Q: What does r2SCAN give for the cesium molybdenum sodium fluoride Cs2MoNaF6 (Fm-3m)?
A: The theoretical band gap is 3.1 eV.

Task: estimate the HSEsol result for the magnesium nickel oxide MgNiO2 (C2/m) (remark: not the ground state).
Answer: theoretical band gap 4.7 eV

Q: What does PBEsol give for the cadmium zinc selenide CdZnSe2 (Pmc21)?
A: The theoretical band gap is 0.8 eV.
Measurements on CdZnSe2 (alloy, F-43m) find a band gap of 2.1 eV (experimental value quoted from Adachi's 2009 compilation).

Task: estimate the PBEsol result for a 2D form of SSeSn.
Answer: theoretical band gap 0.9 eV

Task: estimate the PBEsol0 result for Cl2O2TiZn (Pmm2) (on the lattice of CdTiO2Cl2).
Answer: theoretical band gap 4.2 eV

Task: estimate the LDA result for CuSe (Pmmn) (on the lattice of CuTe).
Answer: theoretical band gap 0.0 eV

Task: estimate the PBEsol result for Pb2CaCl6 (I4/mmm).
Answer: theoretical band gap 2.2 eV

Q: What does PBE0 give for hexagonal SZn?
A: The theoretical band gap is 4.0 eV.
When it is measured, the band gap is 3.91 eV (2H, 2 K, gap at Gamma).

Q: What does HSE06@PBE give for Mo2Se7TeW2 (P3m1) (+1% biaxial strain in the (0001) plane)?
A: The theoretical band gap is 1.0 eV.

Task: estimate the PBEsol result for the rubidium potassium tantalum oxide Rb2KTaO8 (I-42m).
Answer: theoretical band gap 3.2 eV

Q: What does r2SCAN0 give for the sodium lithium sulfide Na3LiS4 (P3m1) (-2% biaxial strain in the (0001) plane)?
A: The theoretical band gap is 3.2 eV.

Task: estimate the PBEsol+D3(BJ) result for the calcium zinc phosphide Ca2ZnP2 (I4/mmm).
Answer: theoretical band gap 0.0 eV